formula  symmetry  case  method  remark  result  measured
tetragonal Al₂ZnCu₄Mn  P4/mmm  -  r2SCAN  -  density of states N(E) averaged over approximately E_F ± 0.4 eV 0.319 states/eV per atom; spin polarization near the Fermi level -20.55 %; highest spin magnetic moment among all atomic sites 3.672 μB  -
hexagonal InCuSc (112̄0) surface  P6₃/mmc  4.5 Å thin film  HISS  doubtful: it includes the strain energy of another functional's geometry  γ_surf 1.3 J/m^2  -
monoclinic Y₃LaSi₄  Cm  -  PBEsol  -  Debye temperature (elastic) 407.5 K  -
monoclinic Ga₂Hf₅C₃  C2/m  -  HSE06  -  density of states N(E) averaged over approximately E_F ± 0.4 eV 0.216 states/eV per atom  -
ilmenite-type SnCaO₃  -  Co incorporated on the Sn sublattice (CoSn), 1 of 8 replaced  PBEsol  -  total spin magnetic moment of the cell 1 μB; highest spin magnetic moment among all atomic sites 0.767 μB  -
hexagonal Al₂TaC₂  P6₃/mmc  neutral antisite Al on the Ta sublattice (AlTa), 40-atom supercell  PBEsol  doubtful: the average over energy may be far from the value at the Fermi level itself, and can even change the other way  density of states N(E) averaged over approximately E_F ± 0.4 eV 0.199 states/eV per atom  -
monoclinic BaSbP₂  C2/m  -  PBEsol  -  density of states N(E) averaged over approximately E_F ± 0.4 eV 0.152 states/eV per atom  -
orthorhombic Cu₂SrO₃  Cmmm  F incorporated on the O sublattice (FO) (3-fold site), doped with 5.56% fluorine  SG4  -  density of states N(E) averaged over approximately E_F ± 0.4 eV 0.320 states/eV per atom  -
LaIrAl  Pnma  -  HSE06  doubtful: it includes the strain energy of another functional's geometry  ΔH_f -0.9 eV/atom  -
monoclinic TlSrO₂Br (001) surface  P2₁/m  16.4 Å thin film  optPBE-vdW  -  electron affinity 3.6 eV  -
shandite-type Tl₂Pd₃S₂  -  -  PBEsol  -  density of states N(E) averaged over approximately E_F ± 0.4 eV 0.504 states/eV per atom; shear modulus (VRH average) 19.37 GPa; isotropic Young's modulus in the Voigt–Reuss–Hill (VRH) scheme 53.23 GPa; c11 96.99 GPa; c12 67.79 GPa; c13 48.25 GPa  -
CaCl2-type PtO₂  -  neutral interstitial H atom (Hᵢ), 24-atom supercell  HLE17  -  calculated widest gap in the density of states around E_F 0.555 eV; calculated energy gap between occupied and unoccupied states 0.000 eV  PtO2 (P-3m1): band gap = 1.3 eV (film, optical)
Pd3In2Sb  -  (110) film, about 12 Å thick (on the ordered crystal's own axes)  optB88-vdW  -  WF 4.5 eV  -
monoclinic IrS₂O₈  C2/m  Cl incorporated on the O sublattice (ClO) (site 1 of 3), 1 of 24 replaced  r2SCAN50  doubtful  calculated widest gap in the density of states around E_F 4.106 eV  -
rock-salt NpTe (110) surface  -  10.8 Å thin film  PBEsol  doubtful  density of states N(E) averaged over approximately E_F ± 0.2 eV 4.401 states/eV per atom  -
orthorhombic MnMg₂CaSe₄  Fmmm  As incorporated on the Se sublattice (AsSe) (next to 1 Ca, 4 Mg and 1 Mn), 1 of 16 replaced  PBEsol  -  total spin magnetic moment of the cell 1 μB; highest spin magnetic moment among all atomic sites 4.235 μB  -